Formula; Space group; Case; Theory; Remark; Volume [Å³/atom]; measured
CaI₆MgV; P312; +1% biaxial strain in the (0001) plane; rVV10; -; 36.2; -
Cu2Al2S3Te; C2; +0.75% biaxial strain in the (100) plane; PET-MAD-S 1.6 (machine-learned potential); -; 20.4; -
BrMgSbSe₂; C2/m; -; PET-OMat-S (machine-learned potential); -; 27.4; -
CCaNi; P4₂/mmc; -; DFT-HSE06; -; 15.8; -
hcp Cd; -; at 6 GPa; DFT-PBEsol; doubtful: the k-mesh, or the interpolation on it, may be too coarse; 19.1; Cd (P63/mmc) at ambient pressure: volume 21.59 Å³/atom (diffraction)
LaRh2Pt3; Cmmm; -; PET-OMat-S (machine-learned potential); -; 18.4; -
VW₃; I4/mmm; -; DFT-PBEsol; -; 15.0; -
InLiSSe; I2₁2₁2₁; +3% uniaxial strain along [100]; PET-MAD-S 1.6 (machine-learned potential); -; 24.7; -
PbSSnTe; P2/m; -; DFT-r2SCAN; -; 29.4; -
Au₆Nb₂Ta; R-3m; at 6 GPa; r2SCAN+SOC; -; 16.6; -
Al₂CuNi; P4/mmm; -; DFT-HSE06; -; 12.4; -
InPt₂SbTi₂; I-42d; -; DFT-r2SCAN; -; 19.8; -